When rhombohedral CuSbS$_{3}$ (R$\bar{3}$, #148) is calculated with HSE06+D3, the calculated electronic band gap is 1.10 eV.
We ran r²SCAN+U on orthorhombic CsGdMo$_{2}$O$_{8}$ (Pccm, #49) (remark: the magnetic order is undecided) and found that its net magnetization is 0.00 μ_B/atom.
We ran r²SCAN, with independent particles on Tm4NiHg (F-43m) and found that its imaginary part of the film's refractive index at 365 nm is 2.60 and its film refractive index at 365 nm is 1.60.
When Rb2HgSnTe4 (I-42m) is measured, the volume is 35.31 Å³/atom (100 K, diffraction). When tetragonal Rb2HgSnTe4 (I-42m) is calculated with r2SCAN, the volume is 37.4 Å³/atom.
When monoclinic MnPt$_{2}$Se$_{6}$(2 0 $\bar{1}$) (C2/m, #12) is calculated with r2SCAN, the E$_{vac}$ − E$_{F}$ is 5.66 eV.
When Cd2SnGeP4 (I-4) is calculated with AMSET without the carriers' screening of phonons (r²SCAN's bands fitted to HSE06's, with spin-orbit coupling), the relative contribution of polar optical phonons to hole scattering in the pure crystal at 300 K is 93 %, the AMSET p-type PF_best/PF_worst at 300 K and the optimal doping for the best axis is 1.1, the p-type PF_max (AMSET, best axis, 300 K) is 18.3 μW/(cm K²), the AMSET electrical conductivity at 300 K for a hole concentration of 10¹⁹ cm⁻³ is 159 S/cm and the AMSET-calculated mobility at 300 K for a hole concentration of 10¹⁹ cm⁻³ is 99 cm2/V·s.
We ran HSE06+D3 on In2GeSe (I-42d) and found that its formation energy is -0.25 eV per atom.
We ran PBEsol, with HSE06's band energies on tetragonal ZrSiO$_{4}$ (I4$_{1}$/amd, #141) (carriers: electrons) and found that its μ$_{n}$ from full matrix elements, maximum over axes is 7 cm2/V·s, its ab-plane electron mobility μ$_{e}$ for tetragonal, trigonal or hexagonal symmetry is 7 cm2/V·s, its μ$_{e}$ ∥ c in a uniaxial crystal is 2 cm2/V·s, its weighted electron mobility μ(m*$_{DOS}$/m$_{e}$)^(3/2) is 170 cm2/V·s, its electron momentum relaxation time is 9 fs and its absolute value of the Seebeck coefficient S at n = 10¹⁸ cm⁻³ (n-type, same model) is 710 μV K⁻¹.